DFT results

MEAM (force field) predicts that A15 V3Pd in #223 (+1% uniaxial strain along [111]) has a mean atomic volume of 14.4 Å^3/atom. In experiments on unstrained V3Pd (Pm-3n), the volume is 14.07 Å³/atom (diffraction). DFT-r2SCAN predicts that Pd4CuIn5 in P3m1 (+1% biaxial strain in the (0001) plane) has a mean atomic volume of 18.8 Å^3/atom. DFT-r2SCAN predicts that MgZn5Se2Te4 in #156 (+2.25% uniaxial strain along [1-100]) has a mean atomic volume of 27.6 Å^3/atom. DFT-PBEsol predicts that Pb2MnNSb in P4/mmm (remark: not the ground state) has a mean atomic volume of 22.1 Å^3/atom. GFN1-xTB (tight binding) predicts that ordered Si0.5Ge0.125Sn0.375 in #156 (-1.6% biaxial strain in the (0001) plane) has a mean atomic volume of 25.6 Å^3/atom. PET-OMat-S (machine-learned potential) predicts that Pb4Sn3S7 in #44 (-1.5% uniaxial strain along [100]) has a mean atomic volume of 26.0 Å^3/atom. DFT-r2SCAN gives chalcopyrite CuBSe2 (-0.5% biaxial strain in the (100) plane) a mean atomic volume of 16.8 Å^3/atom. PET-OMAD-S (machine-learned potential) gives Ga2AlAs2Bi in #156 a mean atomic volume of 25.5 Å^3/atom.